Calculations on Zr3NbC2N2 (R-3m) with r²SCAN+SOC yield an average DOS within approximately ±0.4 eV of the Fermi level of 0.301 states/eV per atom.

Calculations on ordered W0.5Mo0.5Se0.5Te1.5 (Pmn21) with rVV10 yield a lowest zone-center optical phonon frequency (negative if imaginary) of 21.12 1/cm.

Calculations on W on the Cu site in CuO (P42/mmc) (1-in-16 replacement) with LDA yield an average DOS within approximately ±0.4 eV of the Fermi level of 0.637 states/eV per atom.

With DD-r²SCANH, we obtain for C on the N site (site 1 of 4) in Ba2TaN3 (C2/c) (1-in-12 replacement) (remark: doubtful) a computed widest DOS gap near the Fermi level EF of 1.339 eV.

With LDA, we obtain for the (1 0 1) MoCuAl4 surface (P4/mmm) (16.9 Å thick film) (remark: doubtful: it includes the strain energy of another functional's geometry) a γ_surf of 1.45 J/m².

With GGA-PBEsol, we obtain for a (10-10) film of Sr2RhGa6 (about 10 Å thick (on the ordered crystal's own axes), with Sn for the outermost Ga) an average DOS within approximately ±0.2 eV of the Fermi level of 0.405 states/eV per atom.

Measurements on undoped TiO2 (anatase, I41/amd) find a band gap of 3.2 eV. Calculations on H substituting for O in anatase TiO2 (I41/amd) (5% H) with HSE yield a computed widest DOS gap near the Fermi level EF of 3.561 eV and a computed ε(lowest unoccupied) − ε(highest occupied) of 0.000 eV.

Calculations on the (0001) MgNiO3 surface (R-3) (18.0 Å thick film) with HSE (remark: doubtful: the cell may not be fully relaxed) yield a conduction band minimum below the vacuum level of 5.79 eV.

With PET-MAD-S 1.6 (machine-learned potential), we obtain for C on the Ge site (next to 2 Ge and 2 Si) in ordered Si0.5Ge0.5 (P-4m2) (1-in-32 replacement) a substitution energy E_sub of 1.77 eV.

Calculations on the (1 1 0) PdNi4 surface (I4/m) (4.0 Å thick film) with GGA-PBEsol yield a computed bandgap energy of 0.00 eV.

Calculations on N on the Te site in Zr5Te4 (I4/m) (1-in-12 replacement) with HISS yield an average DOS within approximately ±0.4 eV of the Fermi level of 0.462 states/eV per atom.

Calculations on Rh substituting for Ge in Ge2N2O (Cm) (1 in 12) with HSE (remark: doubtful: it includes the strain energy of another functional's geometry) yield a substitution energy E_sub of 4.59 eV.

Calculations on N on the B site in YRh3B2 (P6/mmm) (1-in-12 replacement) with r²SCAN yield a substitution energy E_sub of 2.34 eV.

Calculations on a thin (001)-oriented layer of ZrIn2 (~14 Å thick, outermost In replaced by Sn) with LDA yield an average DOS within approximately ±0.2 eV of the Fermi level of 0.502 states/eV per atom.

Calculations on the (100) surface of ScAlGe (C2/m) (16.4 Å film) with HSE yield a vacuum work function of 3.48 eV.

In the lab, undoped Ga0.25Al0.75As (alloy, F-43m) shows a band gap of 2.0 eV (300 K, indirect, Schottky barrier photoresponse). Calculations on a neutral missing As atom (site 6 of 8) in ordered Ga0.25Al0.75As (R3m) (supercell of 48 atoms) with HSE03 (remark: doubtful) yield a computed widest DOS gap near the Fermi level EF of 0.537 eV, a cell spin magnetic moment of 1 μB and a highest spin moment of any atom of 0.104 μB.